* tetragonal molybdenum niobium nitride (MoNbN2) (I41/amd, tetragonal): PBEsol volume 10.2 Å³/atom
* orthorhombic niobium oxide (Nb2O5) (Pmmn, orthorhombic), under biaxial strain of -2% in the (010) plane: PBEsol volume 13.6 Å³/atom; vs lab value: unstrained Nb2O5 (C2/c): volume 11.91 Å³/atom (diffraction)
* tetragonal indium gallium aluminum phosphide (In2GaAlP4) (I-4, tetragonal), under biaxial strain of -2% in the (100) plane: PET-MAD-S 1.6 (machine-learned potential) volume 22.4 Å³/atom
* SrPbTi2O6 (P4mm): SevenNet-l3i5+D3(BJ) (machine-learned potential) volume 12.3 Å³/atom
* monoclinic Ag2CuIS3Te (Cm, monoclinic): PET-MAD-S 1.6 (machine-learned potential) volume 24.8 Å³/atom
* hexagonal C2SiTa (P63mc, hexagonal): MACE-MPA-0 (machine-learned potential) volume 12.5 Å³/atom
* cubic nickel sulfide (Ni3S4) (Fd-3m, cubic): PET-OMat-S (machine-learned potential) volume 15.0 Å³/atom; vs lab value: volume 15.10 Å³/atom (diffraction)
* PtCo3Ge2Si2 (Pm), +1% uniaxial strain along [001]: PET-OMat-S (machine-learned potential) volume 13.5 Å³/atom